First-principles data

r2SCAN gives HfZrB4 (P6/mmm) (ε_biax = -3% in the (10-10) plane) a volume of 9.6 Å³ per atom.
MACE-MPA-0 (machine-learned potential) gives CsCuCoS2 (I-4m2) (ε_[001] = +3%, uniaxial) a volume of 21.9 Å³ per atom.
Experiment gives unstrained TiAu (Pm-3m) a volume of 17.23 Å³/atom (diffraction). PET-OMAD-S (machine-learned potential) gives B11 TiAu (ε_biax = +3% in the (110) plane) a volume of 17.1 Å³ per atom.
In experiments on unstrained NaZn4As3 (R-3m), the volume is 20.61 Å³/atom (200 K, diffraction). HSE06 gives NaZn4As3 (R-3m) (ε_[11-20] = -1.6%, uniaxial) a volume of 20.4 Å³ per atom.
PBEsol predicts that CeCu2Sn2 (I4/mmm) has a volume of 20.5 Å³ per atom.
Experimentally, Mo3S4 (R-3) has a volume of 18.99 Å³/atom (diffraction). r2SCAN predicts that Mo3S4 (R-3) has a volume of 19.3 Å³ per atom.
MACE-MPA-0 (machine-learned potential) gives CdZn7O8 (P3m1) (ε_biax = +1% in the (11-20) plane) a volume of 13.0 Å³ per atom.
Measurements on unstrained SnO2 (P42/mnm) find a volume of 11.92 Å³/atom (diffraction). SCAN predicts that α-PbO2-type SnO2 (Pbcn) (ε_biax = -3% in the (100) plane) has a volume of 11.6 Å³ per atom.
r2SCAN gives Pb3Zn5S6Se2 (P3m1) a volume of 24.9 Å³ per atom.
PBEsol gives InSbSe2 (C2/c) a volume of 26.9 Å³ per atom.
r²SCAN+D3(BJ) predicts that C8H2I4O4 (C2/m) has a volume of 20.3 Å³ per atom.
rev-vdW-DF2 predicts that CdPb2ZnO4 (Imm2) has a volume of 18.6 Å³ per atom.
HSE06 gives V2RhCo (P4/mmm) a volume of 12.2 Å³ per atom.
Experiment gives unstrained PdCu3 (Pm-3m) a volume of 12.56 Å³/atom (diffraction). PET-OMAD-S (machine-learned potential) gives L12 PdCu3 (Pm-3m) (+1% uniaxial strain along [001]) a volume of 12.2 Å³ per atom.
r2SCAN predicts that In3Te2 (R-3m) has a volume of 31.0 Å³ per atom.
HSE06+D3 predicts that Si2S3Se (P-1) (ordered P-1 structure with 50% unlike-atom pairs) has a volume of 27.2 Å³ per atom.